We ran B3LYP on corundum-type vanadium sesquioxide and found that its theoretical least direct gap is 2.37 eV. Experiment gives V2O3 (monoclinic, antiferromagnetic insulator, C2/c) a band gap of 0.75 eV (single crystal, optical conductivity).

When 1T-platinum disulfide (using the r2SCAN-rVV10 relaxed structure) is calculated with LAK, the theoretical least direct gap is 1.26 eV.

When monoclinic potassium hydroxide (P21/c, no. 14) is calculated with PBE0, the theoretical least direct gap is 6.24 eV.

When Ba6SbB3S12 (P21/c) is calculated with rVV10, the theoretical least direct gap is 2.51 eV.

We ran B3LYP on monoclinic Na6Si3OS8 (P21/c, no. 14) (at the r2SCAN geometry) and found that its theoretical least direct gap is 5.03 eV.

We ran DD-r2SCANH on antifluorite magnesium silicide (at the r2SCAN geometry) and found that its theoretical least direct gap is 2.79 eV. When it is measured, the smallest direct gap is 2.17 eV.

When orthorhombic potassium perchlorate (Pnma, no. 62) is calculated with B3LYP, the theoretical least direct gap is 7.94 eV. Experiment gives KClO4 (Pnma) a band gap of 6.0 eV (approximate value).

When zinc-blende beryllium telluride is calculated with r²SCAN, the theoretical least direct gap is 4.04 eV. As measured, BeTe (F-43m) has a smallest direct gap of 4.1 eV (298 K).

We ran r2SCAN+rVV10 on cubic potassium sulfide (Fm-3m, no. 225) and found that its theoretical least direct gap is 2.91 eV.

We ran HSE on Yb2CdS4 (Fd-3m) (on the r2SCAN structure) and found that its theoretical least direct gap is 2.13 eV. Experimentally, it has an optical gap of 2.5 eV (spinel, approximate, optical absorption).

When α-germanium selenide (Pnma, no. 62) (using the r2SCAN-rVV10 relaxed structure) is calculated with GLLB-SC, the theoretical least direct gap is 1.49 eV. As measured, it has a smallest direct gap of 1.21 eV (orthorhombic layered, 300 K, photoreflectance).

We ran r2SCANh on rock-salt BaS (Fm-3m) (on the r2SCAN+rVV10 structure) and found that its theoretical least direct gap is 3.25 eV. Experiment gives it a smallest direct gap of 3.94 eV (NaCl type, single crystal, 2 K, direct gap at X point).

When cubic yttrium scandium aluminum garnet (Ia-3d, no. 230) (at the r2SCAN geometry) is calculated with G0W0 from r2SCAN, plus r2SCAN's shift by spin-orbit coupling, the theoretical least direct gap is 7.04 eV. In experiments on it, the band gap is 6.0 eV (garnet, 298 K).

We ran r2SCAN0 on cyanospinel potassium tetracyanocadmate and found that its theoretical least direct gap is 8.85 eV.

When orthorhombic ZnGd2BaO5 (Pnma, no. 62) is calculated with PBE0, the theoretical least direct gap is 5.32 eV.

We ran CAM-B3LYP on orthorhombic Bi3CsSe5 (Pnma, no. 62) (using the r2SCAN-rVV10 relaxed structure) and found that its theoretical least direct gap is 3.88 eV.

When monoclinic zirconium triselenide (P21/m, no. 11) (using the r2SCAN-rVV10 relaxed structure) is calculated with evGW0, the theoretical least direct gap is 1.66 eV.

We ran an optimally tuned hybrid with spin-orbit coupling on tetragonal Cu2SrO2 (I41/amd, no. 141) (at the r2SCAN geometry) and found that its theoretical least direct gap is 3.66 eV. Experimentally, it has an optical gap of 3.3 eV (tetragonal, direct, approximate).

When post-perovskite PtCaO3 is calculated with PBE0, the theoretical least direct gap is 4.04 eV.

We ran PBE0 on Ag8SnSe6 (Pmn21) (remark: it relaxed far from the starting structure) and found that its theoretical least direct gap is 1.34 eV. As measured, it has a band gap of 0.8 eV (powder, optical absorption).

When rock-salt yttrium nitride (Fm-3m, no. 225) is calculated with HSE06+D3, the theoretical least direct gap is 1.45 eV. Measurements on it find a smallest direct gap of 1.45 eV (powder, optical absorption edge).

When zinc gallate spinel (at the r2SCAN geometry) is calculated with LC-ωPBE, the theoretical least direct gap is 10.09 eV.

We ran revPBE+D3 on monoclinic SnTl2S3 (C2/m, no. 12) (remark: D3 may have made this false) and found that its theoretical least direct gap is 1.11 eV. Measurements on SnTl2S3 (C2/m) find a band gap of 1.44 eV (monoclinic).

We ran PBE0 on orthorhombic EuLiPSe4 (Ama2, no. 40) (using the r2SCAN-rVV10 relaxed structure) and found that its theoretical least direct gap is 2.10 eV. Measurements on EuLiPSe4 (Ama2) find a band gap of 2.0 eV.

When monoclinic Cu2GeS3 (Cc) (on the r2SCAN structure) is calculated with DD-r2SCANH with spin-orbit coupling, the theoretical least direct gap is 0.95 eV. Experiment gives it a band gap of 1.59 eV (exciton photoluminescence).

We ran G0W0 from r2SCAN on Ba3Bi2TeO9 (P-3c1) (on the r2SCAN structure) and found that its theoretical least direct gap is 3.75 eV.

When orthorhombic CdTbCsSe3 (Cmcm, no. 63) is calculated with r2SCAN0 (remark: 4f levels left out), the theoretical least direct gap is 4.07 eV. As measured, it has a band gap of 2.6 eV (single crystal, (001) face).

When orthorhombic ZrCuRbSe3 (Cmcm, no. 63) (using the r2SCAN-rVV10 relaxed structure) is calculated with r2SCANh, the theoretical least direct gap is 1.02 eV. When ZrCuRbSe3 (Cmcm) is measured, the band gap is 0.95 eV (diffuse reflectance).

We ran B3LYP on monoclinic GdCOB (Cm, no. 8) and found that its theoretical least direct gap is 6.38 eV.

We ran LC-ωPBE on h-terbium indate (at the r2SCAN geometry) (remark: 4f levels left out) and found that its theoretical least direct gap is 9.12 eV.

We ran HSEsol on monoclinic osmium tetroxide (C2/c, no. 15) and found that its theoretical least direct gap is 5.10 eV.

When Pb2Nb2O3(SeO3)4 (C2/c) is calculated with r2SCAN, corrected for spin-orbit coupling, the theoretical least direct gap is 3.05 eV.